- FeTe2O5Br (space group P2_1/c, No. 14): B3LYP lattice constant a 13.903 Å, unit-cell parameter b 6.702 Å, c-axis length 14.893 Å, lattice angle β 107.10 °
- chromium germanium carbide MAX phase: B3LYP atomic volume 12.8 A^3/atom
- GdCOB (space group Cm, No. 8): GGA-PBEsol (remark: on the crystal relaxed again in that) optical dielectric constant 3.31
- 2H-molybdenum diselenide: HSE calculated bandgap energy 1.96 eV; vs measured: band gap 1.1 eV (2H, indirect)
- lead metasilicate (space group P2/c, No. 13): PBE0 lattice constant a 11.345 Å, unit-cell parameter b 7.106 Å, c-axis length 13.112 Å, lattice angle β 119.87 °; vs measured: a = 11.195, b = 7.037 Å (single crystal, single-crystal X-ray diffraction, on the paper's own axes)
- thulium nickel borocarbide (space group I4/mmm, No. 139): AM05 atomic volume 10.3 A^3/atom
- CuFeS2 (space group I-42d): HSE (remark: the highest of several in any direction) LO(Γ) frequency 396 cm-1
- β-sodium disulfide: revPBE lattice constant a 4.590 Å, c-axis length 10.538 Å; vs measured: a = 4.494, c = 10.228 Å (X-ray rotation and powder photographs)
- corundum-type vanadium sesquioxide: MS2 (remark: in its own antiferromagnetic order) net magnetic moment μ 0.00 μB/atom
- barium zinc fluoride (space group Cmc2_1, No. 36): HSEsol calculated direct band gap 7.14 eV
- H-form phosphorus pentoxide: r²SCAN atomic volume 17.3 A^3/atom; vs measured: volume 14.48 Å³/atom (diffraction)
- tetragonal barium molybdate: RPBE static relative permittivity 12.6; vs measured: static permittivity 8.6 (polycrystal, microwave dielectric measurement)